Calculated properties

1. K2Pt8P (010) in Amm2: r²SCAN surface energy σ 1.11 J/m²
2. CaMg(O2)2 in C2: r²SCAN computed electronic band gap 3.40 eV
3. SrCaIr4 in P-3m1: r²SCAN G-modulus 72 GPa, modulus of elasticity in tension 191 GPa
4. Mg2CdZn2Se5 in Imm2: HSE computed smallest direct band-gap energy E_g,dir 2.46 eV, computed electronic band gap E_g with SOC included 2.39 eV
5. ordered Cu2Se0.375S0.625 in P1: PET-MAD corrected by r2SCAN, by classical dynamics Cu diffusion activation energy E_a (pristine crystal, MD with a DFT-corrected MLIP) 0.18 eV, base-10 logarithm of the tracer self-diffusion coefficient of copper at 600 K with no defects introduced (value or upper bound) -4.97 log₁₀ of cm²/s
6. AgCu2O4 in P21/c: r²SCAN G-modulus 24 GPa, modulus of elasticity in tension 65 GPa
7. MgSnF4 in P-1: r²SCAN formation energy per atom -3.09 eV atom⁻¹
8. In3Hf6N4 in P-6m2, (0001) surface: r²SCAN electron work function 3.96 eV
9. NaSr7O7F (100) in P213: GGA-PBEsol VBM depth below vacuum 3.64 eV
10. Ca3CdZnAs2S2 in P2/m: r2SCAN+rVV10 cell volume per atom 22.6 Å³ per atom
11. HgAl7Cr7TaSb8O48 in C2: r2SCAN+U G-modulus 107 GPa, modulus of elasticity in tension 276 GPa
12. Zn3BN3 in P63/mmc: r²SCAN ε_∞ (r2SCAN) 5.49
13. WB in Pnma: r2SCAN, harmonic r2SCAN frequency of the lowest optical mode at Γ (negative values denote imaginary frequencies) 95 cm-1, highest zone-centre mode frequency from r²SCAN, neglecting LO–TO splitting 695 cm-1, minimum r2SCAN phonon frequency at cell-doubling zone-boundary points (negative if imaginary) 37 cm-1, frequency of the leading phonon instability in r²SCAN (negative, 0 if no mode is unstable) 0 cm-1, highest phonon frequency calculated with r2SCAN 710 cm-1, average phonon frequency (r2SCAN) 363 cm-1
14. NiTiO3 in R3c: r2SCAN+U magnetic moment 0.00 Bohr magnetons per atom; vs measured: NiTiO3 (R-3): saturation moment per atom = 0.446 μB (in a saturating field, 1.5 K, pulsed-field magnetisation)
15. SmTiO2N in Pmc21: r²SCAN crystallographic density D_x 6.88 g/cm3
16. Au3Ti10N9 in R-3m: r²SCAN formation energy per atom -1.65 eV atom⁻¹